formula & symmetry & case & experiment & method & remark & result \\
\hline
trigonal GaAlAsSb & P3m1, trigonal & - & - & GW (G0W0 from PBE) & - & calculated band gap 0.77 eV \\
monoclinic tantalum vanadium sulfide (TaVS$_5$) & P2$_1$/m, monoclinic & - & - & DFT (r2SCAN) & - & volume 27.3 Å³ per atom \\
GaAlBi2 & P-4m2 & +2% uniaxial strain along [001], other dimensions held & - & DFT-LDA & without LO-TO splitting & highest zone-center phonon frequency 293 cm⁻¹ \\
tetragonal lead zirconate titanate 50/50 & P4mm, tetragonal & - & - & AM05 & - & hole mass (harmonic mean over directions) 0.518 m_e \\
hexagonal TiSiC$_2$ & P6$_3$mc, hexagonal & - & - & PET-OMAD-S (machine-learned potential) & - & volume 11.6 Å³ per atom \\
ScNbO4 & P-4m2 & on the lattice of YNbO4 & - & DFT (r2SCAN) & doubtful & hole mass (harmonic mean over directions) 1.776 m_e \\
γ-TiAl & P4/mmm & - & TiAl (γ, P4/mmm): Poisson's ratio 0.238 & DFT (PBEsol) & - & elastic constant C13 91.72 GPa; elastic constant C33 176.0 GPa; elastic constant C44 120.8 GPa; Poisson's ratio (Hill average) 0.250; longitudinal speed of sound in a polycrystal 7.418 km/s; transverse speed of sound in a polycrystal 4.280 km/s \\
monoclinic Ge$_5$O$_6$ & P2$_1$/c, monoclinic & - & - & DFT (PBEsol) & - & hole mass (harmonic mean over directions) 0.913 m_e \\
tetragonal CaH$_2$GeO$_4$ & I$\bar{4}$2d, tetragonal & external pressure of 9 GPa & - & DFT (PBEsol) & - & calculated smallest direct gap 4.519 eV \\
orthorhombic CrW$_3$C$_2$N$_2$ & Fmm2, orthorhombic & - & - & DFT (PBEsol) & - & density of states within about 0.2 eV of the Fermi level 0.378 states/eV per atom; shear modulus (Hill average) 248.8 GPa; Young's modulus (Hill average) 615.8 GPa; Poisson's ratio (Hill average) 0.237; longitudinal speed of sound in a polycrystal 7.165 km/s; transverse speed of sound in a polycrystal 4.204 km/s \\
In2GaAs3 & I-4m2 & - & - & DFT (PBEsol) & - & lattice constant a 4.204 Å; lattice constant c 17.88 Å; density 5.507 g/cm³; mean distance to the nearest neighbour 2.555 Å; shortest distance from Ga to its first shell of neighbours 2.493 Å; longest distance from Ga to its first shell of neighbours 2.493 Å \\
MgZnSiGeO6 & R3 & +0.5% uniaxial strain along [0001] & - & DFT (PBE) & - & mean electron effective mass 0.32 electron masses \\
rhombohedral PbB$_2$GeO$_6$ & R$\bar{3}$, rhombohedral & biaxial ε$_∥$ = -1.5%, (0001) plane & - & DFT (PBEsol) & - & strain normal to the (0001) plane 2.085 % \\
tetragonal intermetallic Ca$_2$CoAg & P4/mmm, tetragonal & biaxial ε$_∥$ = +2%, (001) plane & - & DFT (PBEsol) & - & net magnetic moment 0.17 μB per atom \\
orthorhombic TaNbCN & Pmm2, orthorhombic & biaxial ε$_∥$ = -1.2%, (010) plane & - & DFT (PBEsol) & - & longest distance from N to its first shell of neighbours 2.238 Å; strain normal to the (010) plane 0.702 % \\
orthorhombic Zn$_5$Se$_3$Te$_2$ & Imm2, orthorhombic & ε_[001] = +2%, uniaxial & - & PBE+D3(BJ) & - & volume 25.2 Å³ per atom \\
InGaAl2Sb4 & Pm & -1.5% uniaxial strain along [001], other dimensions held & - & DFT (PBEsol) & doubtful: the gap is so narrow that the bands may be inverted & mean electron effective mass 0.05 electron masses \\
rhombohedral ruthenium cobalt nickel silicide (RuCo$_2$NiSi$_8$) & R3m, rhombohedral & external pressure of 7.5 GPa & - & DFT (PBEsol) & - & volume 12.7 Å³ per atom \\
tetragonal vanadyl molybdate & P4/n, tetragonal & - & volume 13.30 Å³/atom (diffraction) & DFT (r2SCAN) & - & volume 13.2 Å³ per atom \\
tetragonal manganese cobalt arsenide (MnCoAs) & P4/nmm, tetragonal & biaxial ε$_∥$ = -1%, (001) plane & - & DFT (PBEsol) & - & density of states within about 0.2 eV of the Fermi level 0.356 states/eV per atom; spin polarisation near the Fermi level -29.12 %; largest spin moment on one atom 2.861 μB; energy relative to the unstrained cell 2.284 meV/atom; mean in-plane stress, positive in tension -2.703 GPa \\
cubic sodium zinc yttrium selenide (Na$_3$ZnYSe$_4$) & P$\bar{4}$3m, cubic & - & - & DFT (r2SCAN) & - & formation energy -1.17 eV per atom \\
Hf3PtS8 & P2/m & - & - & SevenNet-l3i5+D3(BJ) (machine-learned potential) & - & formation energy -1.35 eV per atom \\
tetragonal Li$_2$CdSiTe$_4$ & I$\bar{4}$, tetragonal & sheared by +4.5% between the [100] and [001] axes & - & DFT (PBEsol) & doubtful: it includes the strain energy of another functional's geometry & energy relative to the unstrained cell 2.873 meV/atom \\
trigonal indium gallium nitride (InGaN$_2$) & P3m1, trigonal & - & - & PBEsol+D3(BJ) & without LO-TO splitting & highest zone-center phonon frequency 668 cm⁻¹ \\
Pt5InP & P4/mmm & +0.75% biaxial strain in the (001) plane & unstrained Pt5InP (tetragonal, P4/mmm): a = 3.93, c = 6.95 Å & DFT (PBEsol) & - & lattice constant a 3.980 Å; lattice constant c 6.929 Å; density 16.96 g/cm³; mean distance to the nearest neighbour 2.547 Å; shortest distance from In to its first shell of neighbours 2.814 Å; longest distance from In to its first shell of neighbours 2.858 Å \\
B2 IrAl & Pm-3m & - & - & LDA (VWN) & doubtful & density of states within about 0.2 eV of the Fermi level 0.245 states/eV per atom \\
cubic hafnium indium nitride (Hf$_3$InN$_4$) & Pm$\bar{3}$m, cubic & - & - & DFT (PBEsol) & - & density 12.37 g/cm³; mean distance to the nearest neighbour 2.280 Å; lattice constant a 4.560 Å; mean distance from the In site to its 6 nearest neighbours 2.280 Å \\
tetragonal Sr$_2$GeSi$_2$O$_8$ & P4bm, tetragonal & - & - & SevenNet-l3i5 (machine-learned potential) & without LO-TO splitting & highest zone-center phonon frequency 1030 cm⁻¹ \\
Pb2Sn2S3Se & Pm & - & - & hybrid DFT (HSE06) & doubtful: the step to a band edge, which was taken from another method's bands, may not hold here & calculated band gap 0.00 eV \\
tetragonal Al$_2$AsSb & P$\bar{4}$m2, tetragonal & biaxial ε$_∥$ = +3%, (001) plane & - & GW (G0W0 from PBE) & - & calculated band gap 1.13 eV \\
monoclinic intermetallic Pt$_3$Zn$_3$Sn$_2$ & Pm, monoclinic & ε_[010] = +0.8%, uniaxial & - & DFT (PBE) & - & density of states within about 0.2 eV of the Fermi level 0.418 states/eV per atom; energy relative to the unstrained cell 0.165 meV/atom; uniaxial stress, positive in tension 0.339 GPa \\
trigonal intermetallic MnNi$_2$ & P$\bar{3}$m1, trigonal & - & - & DFT-LDA & without LO-TO splitting & highest zone-center phonon frequency 297 cm⁻¹ \\